DFT results

compound & symmetry & system & lab value & theory & remark & result \\
\hline
ordered Hf$_{0.5}$Zr$_{0.25}$Ti$_{1.25}$N & Amm2 & - & - & GGA-PBE & doubtful: it includes the strain energy of another functional's geometry & ΔE$_f$ -1.29 eV per atom \\
Fe & Fm$\bar{3}$m & (111)-oriented surface, 13.8-Å-thick slab & - & PW91 & doubtful & D(E) averaged from about 0.2 eV below to about 0.2 eV above E$_F$ 1.822 states/eV per atom \\
ordered Sn$_{0.5}$Si$_{0.5}$O$_2$ & Cmmm & (010)-oriented surface, 9.7-Å-thick slab & - & PW91 & doubtful: it includes the strain energy of another functional's geometry & surface energy σ 1.25 J/m² \\
SrPbS2O6 & Pm & - & - & GGA-PBE & - & electron band mass 1.16 m₀ \\
Cu$_3$Al$_2$InO$_6$ & C2/m & - & - & GGA-PBEsol & - & electron band mass 0.60 m₀ \\
ordered WS$_{0.75}$Te$_{1.25}$ & P3m1 & neutral missing S atom (site 2 of 3), 48-atom supercell, referenced to the pure elements & - & rVV10 & - & formation energy 3.77 eV \\
tetragonal HfO$_2$ & - & Ta at the Hf position, substituted fraction x = 1/8 & - & r²SCAN & - & M$_{tot}$ per cell 1 Bohr magnetons; maximum spin magnetic moment on a single atom 0.721 Bohr magnetons \\
CsSbF$_6$ & R$\bar{3}$ & (11$\bar{2}$0)-oriented surface, 7.6-Å-thick slab & - & r²SCAN+D3(BJ) & - & CBM depth below vacuum 3.64 eV \\
Ga$_2$AlAs$_2$Sb & Pmn2$_1$ & Sn at the Sb position, substituted fraction x = 1/4 & - & GGA-PBE & doubtful: it includes the strain energy of another functional's geometry & ΔE$_{sub}$ 0.78 eV \\
NbNiAl$_2$ & I$\bar{4}$m2 & (100)-oriented surface, 5.7-Å-thick slab & - & r²SCAN & doubtful: it includes the strain energy of another functional's geometry & surface energy σ 2.02 J/m² \\
NiAs-type CrSb & - & (11$\bar{2}$0)-oriented surface, 4.0-Å-thick slab & - & GGA-PBE & - & surface energy σ 0.72 J/m² \\
GaAlAsBi & R3m & (11-20) surface, 6.3 Å film & - & PBE+D4 & - & E$_{vac}$ − E$_F$ 4.64 eV \\
ferroelectric LiTaO3 & R3c & - & volume 10.56 Å³/atom (diffraction) & PET-MAD-S 1.6 (machine-learned potential) & - & volume 10.5 A^3/atom \\
WSnO4 & Cmmm & - & - & GGA-PBEsol & - & D(E) averaged from about 0.2 eV below to about 0.2 eV above E$_F$ 0.423 states/eV per atom \\
Ge5Si & P3m1 & - & - & r²SCAN+rVV10 & - & calculated min. direct gap 0.417 eV \\
delafossite PdCoO$_2$ & R$\bar{3}$m & (11$\bar{2}$0)-oriented surface, 5.7-Å-thick slab & - & GGA-PBEsol & - & D(E) averaged from about 0.2 eV below to about 0.2 eV above E$_F$ 0.774 states/eV per atom \\
HfPtS$_4$ & P2/m & isolated sheet, 3 monolayers & - & HSE06@PBE & - & ionization potential 6.45 eV \\
NbSiC$_2$ & - & (11$\bar{2}$0)-oriented film, thickness of about 8 Å, with substitution of the outermost Nb by W & - & GGA-PBE & - & calculated band gap E$_g$ 0.00 eV \\
lautite (CuAsS) & - & (010)-oriented surface, 3.8-Å-thick slab & - & DFT-LDA & - & E$_{vac}$ − E$_F$ 5.09 eV \\
PbCdSSe & R3m & - & - & GGA-PBEsol & - & volume 23.8 A^3/atom \\
RbTi2CP & P4mm & - & - & PET-OMat-S (machine-learned potential) & - & bulk modulus 48 GPa \\
ordered W$_{0.5}$Mo$_{0.5}$N & Imm2 & - & - & r²SCAN & - & D(E) averaged from about 0.2 eV below to about 0.2 eV above E$_F$ 0.514 states/eV per atom; mean carrier speed at the Fermi energy 5.949 10⁵ m/s \\
WC-type MoC & - & - & formation enthalpy -8.4 kJ/mol (simple hexagonal, 298 K) & GGA-PBE & doubtful: it includes the strain energy of another functional's geometry & ΔE$_f$ -0.19 eV per atom \\
Hf$_2$SnS$_6$ & C2/m & - & - & rev-vdW-DF2 & - & volume 22.5 A^3/atom \\
IrPt$_3$ & P4/mmm & (110)-oriented surface, 4.0-Å-thick slab & - & GGA-PBE & - & surface energy σ 2.02 J/m² \\
FeNiTe$_2$ & P$\bar{3}$m1 & - & - & PBE+rVV10L & - & calculated band gap E$_g$ 0.00 eV \\
B2 TiRu & - & (110)-oriented surface, 6.5-Å-thick slab & - & GGA-PBE & - & E$_{vac}$ − E$_F$ 4.55 eV \\
Mn$_2$AlSb & P2$_1$ & (001)-oriented surface, 4.9-Å-thick slab & - & revPBE & doubtful: it includes the strain energy of another functional's geometry & surface energy σ 0.76 J/m² \\
InSb & Pa$\bar{3}$ & (001)-oriented surface, 11.9-Å-thick slab & InSb (F-43m): ionisation energy 4.77 eV (photothreshold) & GGA-PBEsol & - & ionization potential 4.32 eV \\
β-MoGe2 & I4/mmm & Re substituting for Mo, 1 in 9 & - & GGA-PBE & - & D(E) averaged from about 0.4 eV below to about 0.4 eV above E$_F$ 0.263 states/eV per atom \\
Pd & - & - & - & WC & - & D(E) averaged from about 0.2 eV below to about 0.2 eV above E$_F$ 2.111 states/eV per atom; mean carrier speed at the Fermi energy 2.951 10⁵ m/s \\
FeB-type TiSi & Pnma & (001)-oriented surface, 5.0-Å-thick slab & - & GGA-PBEsol & - & E$_{vac}$ − E$_F$ 4.36 eV \\